DFT results

1. FeMn [#187]: PET-OMAD-S (machine-learned potential) C44 129.0 GPa, Poisson's ratio (Voigt–Reuss–Hill average) 0.290, longitudinal wave velocity of the polycrystalline aggregate 7.087 km/s, vt (polycrystal) 3.856 km/s, θD from elastic constants 593.9 K
2. Ag4AsCuGa [#123]: SevenNet-0 (machine-learned potential) (remark: doubtful: it relaxed to a cell whose proportions differ from the given one's by over 8%) C44 20.13 GPa, Poisson's ratio (Voigt–Reuss–Hill average) 0.409, longitudinal wave velocity of the polycrystalline aggregate 3.455 km/s, vt (polycrystal) 1.355 km/s, θD from elastic constants 173.6 K
3. ordered AlP0.25As0.5Sb0.25 [#111]: PET-OMat-S (machine-learned potential) C44 47.20 GPa, Poisson's ratio (Voigt–Reuss–Hill average) 0.262, Vickers hardness HV from an empirical formula 5.468 GPa, longitudinal wave velocity of the polycrystalline aggregate 5.670 km/s, vt (polycrystal) 3.220 km/s, θD from elastic constants 367.5 K
4. CaNiRuSi2 [#119]: MACE-MPA-0 (machine-learned potential) C44 60.96 GPa, Poisson's ratio (Voigt–Reuss–Hill average) 0.278, longitudinal wave velocity of the polycrystalline aggregate 5.929 km/s, vt (polycrystal) 3.288 km/s, θD from elastic constants 430.1 K
5. ordered NaIn0.5Ga0.5Se2 [#121]: PET-MAD-S 1.6 (machine-learned potential) C44 3.12 GPa, Poisson's ratio (Voigt–Reuss–Hill average) 0.396
6. B2 CoGa [#221]: DFT (PBEsol) C44 123.3 GPa, Poisson's ratio (Voigt–Reuss–Hill average) 0.334, longitudinal wave velocity of the polycrystalline aggregate 5.696 km/s, vt (polycrystal) 2.841 km/s, θD from elastic constants 421.1 K
7. CoCrFe4 [#216]: DFT (PBEsol) (remark: doubtful) C44 149.0 GPa, largest on-site spin moment 2.064 Bohr magnetons, Poisson's ratio (Voigt–Reuss–Hill average) 0.228, longitudinal wave velocity of the polycrystalline aggregate 6.610 km/s, vt (polycrystal) 3.925 km/s, θD from elastic constants 581.2 K
8. H6PdRb2 [#225]: DFT (PBEsol) C44 7.43 GPa, Poisson's ratio (Voigt–Reuss–Hill average) 0.293, longitudinal wave velocity of the polycrystalline aggregate 2.828 km/s, vt (polycrystal) 1.531 km/s, θD from elastic constants 199.0 K
9. BiCl6Fr [#148]: PET-MAD-S 1.6 (machine-learned potential) C44 2.42 GPa, Poisson's ratio (Voigt–Reuss–Hill average) 0.321, longitudinal wave velocity of the polycrystalline aggregate 2.259 km/s, vt (polycrystal) 1.159 km/s, θD from elastic constants 122.4 K
10. BGa3P4 [#115]: GFN1-xTB (tight binding) C44 51.66 GPa, Poisson's ratio (Voigt–Reuss–Hill average) 0.282, Vickers hardness HV from an empirical formula 6.509 GPa, longitudinal wave velocity of the polycrystalline aggregate 6.271 km/s, vt (polycrystal) 3.457 km/s, θD from elastic constants 424.1 K
11. Ba3Sr3As4P2 [P-62m]: MACE-MPA-0 (machine-learned potential) C44 24.21 GPa, Poisson's ratio (Voigt–Reuss–Hill average) 0.274, longitudinal wave velocity of the polycrystalline aggregate 3.673 km/s, vt (polycrystal) 2.050 km/s, θD from elastic constants 212.1 K
12. AgCdCuSnTe4 [#82]: MACE-MPA-0 (machine-learned potential) C44 17.65 GPa, Poisson's ratio (Voigt–Reuss–Hill average) 0.350, longitudinal wave velocity of the polycrystalline aggregate 3.072 km/s, vt (polycrystal) 1.474 km/s, θD from elastic constants 153.8 K
13. AlMo3Zr2 [#166]: SevenNet-0 (machine-learned potential) C44 34.85 GPa, Poisson's ratio (Voigt–Reuss–Hill average) 0.399, longitudinal wave velocity of the polycrystalline aggregate 5.316 km/s, vt (polycrystal) 2.179 km/s, θD from elastic constants 279.1 K
14. AlIn3N7Sc3 [#160]: PET-OMAD-S (machine-learned potential) C44 93.67 GPa, Poisson's ratio (Voigt–Reuss–Hill average) 0.263, longitudinal wave velocity of the polycrystalline aggregate 7.379 km/s, vt (polycrystal) 4.187 km/s, θD from elastic constants 616.9 K
15. AsBaHMg [#129]: PET-MAD-S 1.6 (machine-learned potential) C44 27.87 GPa, Poisson's ratio (Voigt–Reuss–Hill average) 0.202, longitudinal wave velocity of the polycrystalline aggregate 4.229 km/s, vt (polycrystal) 2.586 km/s, θD from elastic constants 298.2 K
16. K2SrMgBi2 [P-4m2]: MACE-MPA-0 (machine-learned potential) C44 7.29 GPa, Poisson's ratio (Voigt–Reuss–Hill average) 0.289, longitudinal wave velocity of the polycrystalline aggregate 2.672 km/s, vt (polycrystal) 1.455 km/s, θD from elastic constants 142.2 K
17. ordered Ta0.5Nb0.5WC [#156]: MACE-MPA-0 (machine-learned potential) C44 66.19 GPa, Poisson's ratio (Voigt–Reuss–Hill average) 0.354, longitudinal wave velocity of the polycrystalline aggregate 5.301 km/s, vt (polycrystal) 2.519 km/s, θD from elastic constants 357.9 K
18. ordered Ga0.5Al0.5P0.75Sb0.25 [#156]: GFN1-xTB (tight binding) C44 17.75 GPa, Poisson's ratio (Voigt–Reuss–Hill average) 0.322, Vickers hardness HV from an empirical formula 4.120 GPa, longitudinal wave velocity of the polycrystalline aggregate 5.309 km/s, vt (polycrystal) 2.723 km/s, θD from elastic constants 319.2 K
19. ordered In0.5Ga0.5BN2 [#121]: PET-OMAD-S (machine-learned potential) C44 140.9 GPa, Poisson's ratio (Voigt–Reuss–Hill average) 0.259, Vickers hardness HV from an empirical formula 20.05 GPa, longitudinal wave velocity of the polycrystalline aggregate 8.285 km/s, vt (polycrystal) 4.722 km/s, θD from elastic constants 747.3 K
20. ordered Rb0.5K0.5CdAs [#99]: DFT (PBEsol) C44 11.56 GPa, Poisson's ratio (Voigt–Reuss–Hill average) 0.253, longitudinal wave velocity of the polycrystalline aggregate 3.119 km/s, vt (polycrystal) 1.793 km/s, θD from elastic constants 195.6 K
21. Hg2STe6Zn5 [#160]: PET-OMat-S (machine-learned potential) C44 15.95 GPa, Poisson's ratio (Voigt–Reuss–Hill average) 0.314, longitudinal wave velocity of the polycrystalline aggregate 3.234 km/s, vt (polycrystal) 1.686 km/s, θD from elastic constants 180.4 K
22. Al2CaGaPt [#107]: PET-OMat-S (machine-learned potential) C44 38.50 GPa, Poisson's ratio (Voigt–Reuss–Hill average) 0.321, longitudinal wave velocity of the polycrystalline aggregate 4.504 km/s, vt (polycrystal) 2.314 km/s, θD from elastic constants 286.4 K
23. Ga2Al2P3Bi [P3m1]: GFN1-xTB (tight binding) C44 18.43 GPa, Poisson's ratio (Voigt–Reuss–Hill average) 0.314, longitudinal wave velocity of the polycrystalline aggregate 4.626 km/s, vt (polycrystal) 2.408 km/s, θD from elastic constants 274.1 K
24. Pb4CdTe5 [I4/m]: DFT (PBEsol) C44 13.26 GPa, Poisson's ratio (Voigt–Reuss–Hill average) 0.288, longitudinal wave velocity of the polycrystalline aggregate 3.051 km/s, vt (polycrystal) 1.665 km/s, θD from elastic constants 173.9 K
25. Mo2Ti3 [#166]: EAM (force field) C44 55.34 GPa, Poisson's ratio (Voigt–Reuss–Hill average) 0.298, longitudinal wave velocity of the polycrystalline aggregate 5.953 km/s, vt (polycrystal) 3.192 km/s, θD from elastic constants 414.3 K [lab value: Ti0.6Mo0.4 (alloy, bcc (β), Im-3m): Debye temperature 365 K (calorimetric, low-temperature specific heat)]
26. CuAu-ordered copper indium selenide: DFT (r2SCAN) C44 32.04 GPa, Poisson's ratio (Voigt–Reuss–Hill average) 0.335, longitudinal wave velocity of the polycrystalline aggregate 4.022 km/s, vt (polycrystal) 2.002 km/s, θD from elastic constants 230.0 K [lab value: CuInSe2 (I-42d): Poisson's ratio 0.35 (polycrystal, 295 K, from pulse-echo speeds of sound); CuInSe2 (chalcopyrite, I-42d): Debye temperature 221.9 K; CuInSe2 (diamond-like, I-42d): longitudinal speed of sound 3.77 km/s (literature experiment), transverse speed of sound 2.1 km/s (literature experiment)]
27. Br6PdRa [#166]: DFT (PBEsol) C44 14.25 GPa, Poisson's ratio (Voigt–Reuss–Hill average) 0.305, longitudinal wave velocity of the polycrystalline aggregate 2.492 km/s, vt (polycrystal) 1.320 km/s, θD from elastic constants 141.8 K
28. AgAsMgS4 [#82]: MACE-MPA-0 (machine-learned potential) C44 13.08 GPa, Poisson's ratio (Voigt–Reuss–Hill average) 0.274, longitudinal wave velocity of the polycrystalline aggregate 3.465 km/s, vt (polycrystal) 1.933 km/s, θD from elastic constants 223.8 K
29. AgInMg [#216]: DFT (r2SCAN) C44 18.28 GPa, Poisson's ratio (Voigt–Reuss–Hill average) 0.367, longitudinal wave velocity of the polycrystalline aggregate 3.684 km/s, vt (polycrystal) 1.687 km/s, θD from elastic constants 199.6 K
30. Co3GeY2 [#166]: PET-OMat-S (machine-learned potential) C44 29.13 GPa, maximum zone-centre vibrational frequency of the computational cell 272.4 cm^-1, Poisson's ratio (Voigt–Reuss–Hill average) 0.335, longitudinal wave velocity of the polycrystalline aggregate 4.872 km/s, vt (polycrystal) 2.429 km/s, θD from elastic constants 323.2 K
31. SSeTe4Zn6 [#156]: PET-MAD-S 1.6 (machine-learned potential) C44 22.66 GPa, Poisson's ratio (Voigt–Reuss–Hill average) 0.285, longitudinal wave velocity of the polycrystalline aggregate 4.031 km/s, vt (polycrystal) 2.209 km/s, θD from elastic constants 247.4 K
32. BeHg3SeTe3 [#160]: PET-OMat-S (machine-learned potential) C44 13.84 GPa, Poisson's ratio (Voigt–Reuss–Hill average) 0.333, longitudinal wave velocity of the polycrystalline aggregate 2.886 km/s, vt (polycrystal) 1.444 km/s, θD from elastic constants 152.4 K